According to PET-OMat-S (machine-learned potential), BaNbB4 (#191) has an elastic constant C44 of 124.1 GPa, a Poisson's ratio (Hill) of 0.124, a vL (polycrystal) of 7.636 km/s, a polycrystalline transverse sound velocity of 5.003 km/s and a Debye temperature from elastic wave velocities of 710.7 K.
According to DFT (PBEsol), Ag5Te2Se (#15) (-2.4% biaxial strain in the (001) plane) has an E_strain of 6.496 meV/atom and an average in-plane stress (tensile positive) of -1.768 GPa.
According to r2SCAN-L, rock-salt LaSb has a V/N of 35 Å3/atom. When it is measured, the volume is 33.93 Å³/atom (diffraction).
At the DFT (PBEsol) level, LaSH (#187) shows a computed bandgap of 1.8 eV.
According to r2SCAN+D3(BJ)-ATM, C4HN5 (#14) (+1.5% uniaxial strain along [100], other dimensions held) has a reciprocal of the direction-averaged inverse hole effective mass of 6.284 mₑ, an E_strain of 0.165 meV/atom and a uniaxial stress (+ tensile, − compressive) of 0.290 GPa.
According to DFT (PBEsol), ZrPd2Co (#123) has a V/N of 15 Å3/atom.
At the rVV10 level, C6H4BCl3N2Se (C2/m) shows a V/N of 14 Å3/atom. When C6H4BCl3N2Se (C2/m) is measured, the volume is 14.43 Å³/atom (296 K, diffraction).
According to PET-MAD-S 1.6 (machine-learned potential), H-type La2Si2O7 (#2) (-0.75% uniaxial strain along [010]) has an E_strain of 0.336 meV/atom and a uniaxial stress (+ tensile, − compressive) of -1.110 GPa.
At the DSH level, K2NiF4-type Ca2SiO4 (I4/mmm) (at 8 GPa) shows a computed bandgap of 7.8 eV.
At the DFT (LDA) level, TiAg5 (#65) (on the lattice of MnAg5) shows a DOS within ~0.2 eV of EF of 0.851 states/eV per atom, a spin polarization near EF of 33.30 % and a largest single-site spin moment (m_max) of 0.807 μB.
According to BEEF-vdW, MgScInSiO6 (#146) (remark: doubtful) has a reciprocal of the direction-averaged inverse hole effective mass of 3.052 mₑ.
According to N12-SX, CsRbCdFeH6 (P3m1) (on the lattice of CsRbMgFeH6) (remark: doubtful) has a reciprocal of the direction-averaged inverse hole effective mass of 7.490 mₑ.
At the DFT (LDA) level, Ca2RhZnO6 (#12) shows a DOS within ~0.2 eV of EF of 0.704 states/eV per atom, a spin polarization near EF of -0.16 % and a largest single-site spin moment (m_max) of 0.690 μB.
According to HISS, Fe2Pd3Ni3 (#47) (-2% biaxial strain in the (001) plane) has a total magnetic moment per atom of 1.3 μB per atom.
According to mBEEF, rock-salt PuSb (+0.75% biaxial strain in the (001) plane) has a V/N of 30 Å3/atom. Experimentally, unstrained PuSb (Fm-3m) has a volume of 30.15 Å³/atom (diffraction).
According to MACE-MPA-0 (machine-learned potential), AgAuIn8 (C222) has a ΔHf of -0.1 eV per atom.
At the HSE06+D3(BJ) level, C11H7N (#4) (+1.5% biaxial strain in the (001) plane) shows a computed bandgap of 3.4 eV.
According to DFT (PBEsol), Fe8Co4GaGe3 (#215) has a DOS within ~0.4 eV of EF of 0.666 states/eV per atom, a spin polarization near EF of 2.96 %, a Hill shear modulus of 79.47 GPa, a VRH-averaged elastic modulus E of 213.0 GPa, an elastic constant C11 of 265.3 GPa and an elastic constant C12 of 200.6 GPa.
According to rev-vdW-DF2, MoRu3Ni2 (#38) (-2% uniaxial strain along [100]) has a V/N of 13 Å3/atom.
At the SCAN level, Mg2MoInO6 (R3) (+2% biaxial strain in the (0001) plane, other dimensions held) shows a total magnetic moment per atom of 0.1 μB per atom.
According to DFT (r2SCAN), Os4FeGa5 (P4/mmm) (-0.8% biaxial strain in the (110) plane) has a DOS within ~0.2 eV of EF of 0.664 states/eV per atom, a spin polarization near EF of -17.90 % and a largest single-site spin moment (m_max) of 2.134 μB.
At the PBEsol+DMFT level, FeNi2Te4 (#12) (+1% biaxial strain in the (100) plane) shows a computed bandgap of 0.0 eV.
According to hybrid DFT (HSE06), CoSnTe (#14) has a computed bandgap of 0.3 eV.
According to DFT (PBEsol), Zr6CBi (#148) (on the lattice of Zr6CSb) has a computed bandgap of 0.0 eV.
At the hybrid DFT (HSE06) level, Y2Pt2In (P4/mbm) (remark: doubtful) shows a DOS within ~0.2 eV of EF of 0.399 states/eV per atom.
At the DFT (PBEsol) level, VAu2 (#63) (+2.4% biaxial strain in the (010) plane) shows a total magnetic moment per atom of 0.0 μB per atom.
According to PET-OMat-S (machine-learned potential), Nb4GaC2As (P-6m2) (at 3 GPa) has a V/N of 14 Å3/atom.
According to DFT (LDA), CrNi3Al2 (#65) (spins up-up-down) (remark: doubtful) has a total energy with respect to the solution started from parallel spins of 84.83 meV per Cr atom.
According to MACE-MPA-0 (machine-learned potential), Ba2ZnBi2 (#72) (+1.2% uniaxial strain along [010]) has an E_strain of 0.851 meV/atom and a uniaxial stress (+ tensile, − compressive) of 0.581 GPa.
At the DFT (r2SCAN) level, ordered Ta0.5Nb0.5O2 (#31) (at 5 GPa) shows a DOS within ~0.4 eV of EF of 0.401 states/eV per atom.
According to DFT (PBEsol), LiCa2RuO6 (#87) has a total magnetic moment per atom of 0.1 μB per atom.
At the DFT (PBEsol) level, Sr4Zr3O10 (I4/mmm) (+3% uniaxial strain along [100]) shows a reciprocal of the direction-averaged inverse hole effective mass of 1.504 mₑ, an E_strain of 9.905 meV/atom and a uniaxial stress (+ tensile, − compressive) of 7.135 GPa.